Computed values

compound  space group  case  method  remark  result  observed
alpha-SnPbF4  -  -  r2SCAN+rVV10  -  average volume per atom 15.6 A^3/atom  -
B2 AlCo  Pm-3m  -  LDA  without LO-TO splitting  highest phonon wavenumber at q = 0 (without LO–TO splitting) 347 cm^-1  -
InGaAl6N8  Pm  +1.2% uniaxial strain along [010]  HSE06@PBE  -  calculated min. direct gap 3.816 eV  -
perovskite RuCaO3  -  -  PBEsol  -  first-shell Ca bond distance (max.) 2.651 Å  -
NiPtGe2  Pmn21  +1% (001) biaxial strain  PET-OMat-S (machine-learned potential)  -  average volume per atom 15.6 A^3/atom  -
cubic ZrPbO3  -  -  PBE0  -  calculated band-gap energy 4.16 eV  -
Nb7TaC4N4  C2  +0.8% (001) biaxial strain  MACE-MPA-0 (machine-learned potential)  -  strain energy per atom 1.611 meV per atom; mean in-plane stress σ∥ (positive = tensile) 2.798 GPa  -
Ru3IrSi4  Pm  -  PBE  -  D_calc 9.182 g/cm³; mean nearest-neighbor separation 2.446 Å; lattice parameter a 5.768 Å; lattice parameter b 2.979 Å; length of lattice vector c 6.396 Å; ∠(a, c) of the conventional cell 90.27 degrees  -
SnSSe  P2/m  -  MACE-MPA-0+D3(BJ) (machine-learned potential)  -  lowest zone-center optical phonon frequency (negative if imaginary) 63.98 cm^-1  -
KMnS2  C2/c  +0.8% uniaxial strain along [100]  PBEsol  -  net magnetic moment μ 0.50 μB/atom  -
Zr2GeO6  Immm  on the lattice of Zr2HfO6  PBEsol  -  mean nearest-neighbor separation 2.147 Å; mean bond length between the Ge site and its 8 nearest neighbours 2.138 Å  -
PbPTe3  -  sheet  PET-OMAD-S (machine-learned potential)  -  mean in-plane stiffness (2D Young's modulus) 13.64 N/m  -
Sn2CdMgO4  P3m1  -  SevenNet-0 (machine-learned potential)  without LO-TO splitting  highest phonon wavenumber at q = 0 (without LO–TO splitting) 454 cm^-1  -
AlGa3P3As  P3m1  -  GW (G0W0 from PBE)  -  calculated min. direct gap 1.852 eV  -
Ti3Nb3C4  P-3m1  at 10 GPa  r2SCAN  -  relative change in volume ΔV/V0 -4.808 %  -
CuY2SnS6  P-6m2  -  PET-OMat-S (machine-learned potential)  -  average volume per atom 23.9 A^3/atom  -
Al4CdMgO8  F-43m  -  PBEsol  -  bulk elastic modulus 190 GPa  -
AlLuO3  R32  cell parameters taken from ScAlO3  r2SCAN  -  CBM effective mass 0.54 mₑ  -
Si7C4Ge3  Imm2  -3.6% biaxial strain in the (001) plane  PBEsol  -  first-shell C bond distance (max.) 1.916 Å; (001) out-of-plane strain 3.586 %  -
Bi2VK4  Cmcm  -  PBE  -  net magnetic moment μ 0.00 μB/atom  -
NiCoFe2  Cmmm  -  PBEsol  -  formation energy from the elements 0.00 eV atom⁻¹  -
ordered Mg0.5Zn0.5O  R-3m  -3% strain along [0001], no Poisson relaxation  GW (G0W0 from PBE)  -  calculated min. direct gap 5.229 eV  Mg0.5Zn0.5O (alloy, P63mc): band gap = 4.5 eV (film)
orthorhombic SnSe  Pnma  shear strain of +2.25% between the [001] and [100] directions  GW (G0W0 from PBE)  -  calculated band-gap energy 0.76 eV  unstrained SnSe (orthorhombic (GeS-type, Pnma)): band gap = 0.99 eV (single crystal, 20 K, x-polarised optical absorption)
AlYN2  P-6m2  -  PET-OMat-S (machine-learned potential)  -  Hill shear modulus 39.17 GPa; Young's modulus E in the Hill approximation 107.5 GPa; single-crystal elastic constant C11 176.0 GPa; single-crystal elastic constant C12 163.0 GPa; single-crystal elastic constant C13 79.23 GPa; single-crystal elastic constant C33 259.0 GPa  -